H₄SnNCl₃ (R3, no. 146)
functional: r2SCAN
volume: 20.3 Å³ per atom

Zr₈In (I4/mmm, no. 139)
functional: LDA
volume: 21.4 Å³ per atom

half-Heusler TiPtGe (F-43m), +1.5% biaxial strain in the (110) plane
functional: mBEEF
volume: 17.5 Å³ per atom

LiSrP (P6̄m2, no. 187), -2.4% biaxial strain in the (11-20) plane
functional: LDA
volume: 20.3 Å³ per atom

L12 Ni₃Pd
functional: EAM (force field)
volume: 12.0 Å³ per atom

aluminum diboride (P6/mmm, no. 191)
functional: PBEsol
volume: 8.5 Å³ per atom

NbIrCo₂ (P4/mmm, no. 123)
functional: r2SCAN
volume: 12.8 Å³ per atom

3R-zirconium dichloride (R3m, no. 160)
functional: BEEF-vdW
volume: 22.9 Å³ per atom
experimental value: volume 21.33 Å³/atom (diffraction)